1. magnesium zirconium trioxide [R3̄], for T = 300 K: DFT (r2SCAN) lattice thermal conductivity κL in the a direction 8.7 W/m·K, lattice thermal conductivity along the b axis 8.7 W/m·K, c-axis lattice thermal conductivity 8.9 W/m·K
2. RuBiS [P2₁/c], for T = 300 K: DFT (r2SCAN) lattice thermal conductivity κL in the a direction 16 W/m·K, lattice thermal conductivity along the b axis 15 W/m·K, c-axis lattice thermal conductivity 16 W/m·K
3. YF3 [P63/m], at 600 K: DFT (r2SCAN) lattice thermal conductivity κL in the a direction 2.9 W/m·K, lattice thermal conductivity along the b axis 2.9 W/m·K, c-axis lattice thermal conductivity 4.9 W/m·K
4. LuYO2(O2) [Cm], at 600 K: DFT (r2SCAN) lattice contribution to the thermal conductivity 7.2 W/m·K, lattice thermal conductivity without isotope scattering 7.2 W/m·K, lattice contribution to the thermal conductivity with 100 nm grains 5.2 W/m·K, lattice heat diffusivity 2.3 mm²/s, CV per unit volume 3.09 MJ/(m³ K), heat-capacity-weighted mean anharmonic linewidth relative to frequency (%) 3.0
5. Cu2ZnGeTe4 [I-4], at 300 K: r2SCAN+rVV10 lattice thermal conductivity κL in the a direction 11 W/m·K, lattice thermal conductivity along the b axis 11 W/m·K, c-axis lattice thermal conductivity 9.9 W/m·K [expt.: thermal conductivity = 3.8 W/(m K) (295 K, less the electrons' part, lattice part)]
6. BaSr2As4 [Fdd2], at 600 K: r2SCAN+rVV10 lattice contribution to the thermal conductivity 0.75 W/m·K, lattice thermal conductivity without isotope scattering 0.75 W/m·K, lattice contribution to the thermal conductivity with 100 nm grains 0.64 W/m·K, lattice heat diffusivity 0.55 mm²/s, CV per unit volume 1.38 MJ/(m³ K), heat-capacity-weighted mean anharmonic linewidth relative to frequency (%) 4.6
7. stannite CdCu₂SiTe₄, for T = 600 K: r2SCAN+rVV10 lattice contribution to the thermal conductivity 2.2 W/m·K, lattice thermal conductivity without isotope scattering 2.2 W/m·K, lattice contribution to the thermal conductivity with 100 nm grains 1.4 W/m·K, lattice heat diffusivity 1.5 mm²/s, CV per unit volume 1.48 MJ/(m³ K), heat-capacity-weighted mean anharmonic linewidth relative to frequency (%) 4.2
8. ZrHfBa₂N₄ [P4mm], for T = 600 K: DFT (r2SCAN) lattice contribution to the thermal conductivity 2.7 W/m·K, lattice thermal conductivity without isotope scattering 2.7 W/m·K, lattice contribution to the thermal conductivity with 100 nm grains 2.3 W/m·K, lattice heat diffusivity 1.3 mm²/s, CV per unit volume 2.16 MJ/(m³ K), heat-capacity-weighted mean anharmonic linewidth relative to frequency (%) 4.2
9. FeAl2 [Fddd], at 300 K: DFT (r2SCAN) lattice thermal conductivity κL in the a direction 15 W/m·K, lattice thermal conductivity along the b axis 15 W/m·K, c-axis lattice thermal conductivity 16 W/m·K
10. B-Nb2O5 [C2/c], at 600 K: DFT (r2SCAN) lattice contribution to the thermal conductivity 3.8 W/m·K, lattice thermal conductivity without isotope scattering 3.8 W/m·K, lattice contribution to the thermal conductivity with 100 nm grains 3.3 W/m·K, lattice heat diffusivity 1.2 mm²/s, CV per unit volume 3.14 MJ/(m³ K), heat-capacity-weighted mean anharmonic linewidth relative to frequency (%) 4.8
11. MoZnMg₂N₄ [I4̄2m], for T = 300 K: DFT (r2SCAN) lattice contribution to the thermal conductivity 27 W/m·K, lattice thermal conductivity without isotope scattering 28 W/m·K, lattice contribution to the thermal conductivity with 100 nm grains 12 W/m·K, lattice heat diffusivity 11 mm²/s, CV per unit volume 2.38 MJ/(m³ K), heat-capacity-weighted mean anharmonic linewidth relative to frequency (%) 1.2
12. HoAsS [Pnma], for T = 300 K: DFT (r2SCAN) (remark: metallic, and in good metals electrons carry most of the heat; the lattice part leaves out scattering by electrons, so may be too high) lattice contribution to the thermal conductivity 8.9 W/m·K, lattice thermal conductivity without isotope scattering 9.0 W/m·K, lattice contribution to the thermal conductivity with 100 nm grains 6.5 W/m·K, lattice heat diffusivity 4.7 mm²/s, CV per unit volume 1.90 MJ/(m³ K), heat-capacity-weighted mean anharmonic linewidth relative to frequency (%) 0.74